r2SCAN+U+rVV10 gives C2H10F4MoN2O2 (P-1) a volume of 8.7 Å³/atom. Experimentally, C2H10F4MoN2O2 (P-1) has a volume of 9.15 Å³/atom (100 K, diffraction).
r2SCAN+rVV10 gives Cs2MgI3Br (Immm) an electron density of states mass of 0.49 m_e, an effective density of conduction states at 300 K of 8.5e+18 per cm³, a distance to the next conduction band of 1.29 eV, a hole mass of 4.8 m_e, a hole density of states mass of 8.0 m_e and an effective density of valence states at 300 K of 5.6e+20 per cm³.
r2SCAN+U predicts that K2PuO4 (I4/mmm) has a sizes of spin moments (with spin-orbit coupling, Pu) of 1.69 μB.
r2SCAN+rVV10 predicts that sodium indium iodide (NaInI4) (P21/c) has a shear modulus of 5.5 GPa, a Young's modulus of 14.0 GPa, a Poisson ratio of 0.27, a density of 4.36 g/cm³, a hydrostatic bulk modulus of 9.9 GPa and a universal anisotropy index of 0.14.
DFT (r2SCAN) gives the Ba-Sr-In compound BaSrIn6 (Pmm2) a reflectance (450 nm) of 63 %, a reflectance (550 nm) of 62 %, a reflectance (633 nm) of 63 % and a reflectance (650 nm) of 63 %.
r2SCAN+rVV10 gives Ag2SiTe3 (P21/c) a bulk over shear modulus of 2.55, a longitudinal sound speed of 2.96 km/s, a transverse sound speed of 1.50 km/s, a mean sound speed of 1.69 km/s, a Debye temperature of 164 K and a minimum lattice thermal conductivity of 0.35 W/(m K).
DFT (r2SCAN) predicts that MnAgZn (P4/nmm) has a plasma frequency of 5.43 eV, a rms Fermi velocity of 6.56 ×10⁵ m/s, a resistivity times mean free path of 11.5 ×10⁻¹⁶ Ω m², a lowest plasma frequency of 5.39 eV, a highest plasma frequency of 5.44 eV and a resistivity times mean free path along best axis of 10.8 ×10⁻¹⁶ Ω m².
hybrid DFT (HSE06) predicts that sodium manganese hydride (Na3MnH7) (Fmm2) has a computed band gap of 2.70 eV.
r2SCAN+rVV10 predicts that C32H34Cl4O6W2 (P-1) has a cohesive energy with spin-orbit coupling of 4.85 eV/atom.
r2SCAN+rVV10 gives Mg(NH3)(H5BN)2 (P21/c) a mean Bader basin volume (N) of 16.1 Å³, a mean Bader basin volume (H) of 6.8 Å³, a mean Bader basin volume (Mg) of 5.3 Å³ and a mean Bader basin volume (B) of 2.9 Å³.
r2SCAN+U gives orthorhombic FeAlO3 an effective density of valence states at 300 K of 7.3e+19 per cm³, a distance to the next valence band of its spin of 0.08 eV and a distance to the valence top of the other spin of 0.29 eV.
DFT (r2SCAN) predicts that Nb3Se3S (P63/m) has a states at the Fermi level of 0.45 per eV per atom.
r2SCAN+rVV10 gives C14H11GdN2O11 (P-1) a field gradient Vzz (Gd) of 6.60 ×10²¹ V/m², a field gradient's asymmetry (Gd) of 0.40, a quadrupole coupling size (Gd) of 203 MHz and a highest NQR line (Gd) of 104 MHz.
r2SCAN+U predicts that strontium iron iridium oxide (Sr4Fe3IrO12) (P4/m) has an elastic constant (C11) of 277 GPa, an elastic constant (C12) of 86.8 GPa, an elastic constant (C13) of 114 GPa, an elastic constant (C33) of 263 GPa, an elastic constant (C44) of 81.4 GPa and an elastic constant (C66) of 86.6 GPa.
DFT (r2SCAN) gives the Sc-Co-Sn compound ScCo2Sn (Fm-3m) a states at the Fermi level of 0.26 per eV per atom.
DFT (r2SCAN) gives ScMg2Pd (Cmcm) an elastic constant (C44) of 31.8 GPa, an elastic constant (C55) of 54.2 GPa and an elastic constant (C66) of 27.5 GPa.
r2SCAN+rVV10 predicts that Ru2Br3Cl3 (Pm) has a site moments (Ru) of 0.20 μB.
r2SCAN+rVV10 predicts that C4H4N8O2 (P21/c) has a mean Bader basin volume (C) of 6.1 Å³, a mean Bader basin volume (H) of 3.8 Å³, a mean Bader basin volume (O) of 17.7 Å³ and a mean Bader basin volume (N) of 12.0 Å³.
r2SCAN + spin-orbit coupling predicts that C14H6N4O7 (P21) has a valence spin splitting of 0.00 meV and a conduction spin splitting of 0.00 meV.
r2SCAN+rVV10 gives sodium neodymium samarium selenide (Na4NdSm3Se8) (R-3m) an electron density of states mass of 1.1 m_e, an effective density of conduction states at 300 K of 2.9e+19 per cm³, a distance to the next conduction band of 0.00 eV, a hole mass of 1.0 m_e, a hole density of states mass of 2.3 m_e and an effective density of valence states at 300 K of 9e+19 per cm³.
DFT (r2SCAN) predicts that the Ta-Mo compound Ta5Mo2 (C2/m) has an elastic constant (C46) of 8.6 GPa.
DFT (r2SCAN) gives the La-Ag-Al compound LaAg4Al (F-43m) a mean Bader basin volume (La) of 21.9 Å³, a mean Bader basin volume (Ag) of 19.7 Å³ and a mean Bader basin volume (Al) of 22.4 Å³.
r2SCAN+U predicts that barium uranium oxide (Ba2U2O7) (Imma) has a volume of 17.4 Å³/atom.
DFT (r2SCAN) gives Cs3NaOs2O9 (P63/mmc) a distance to the next valence band of its spin of 0.00 eV.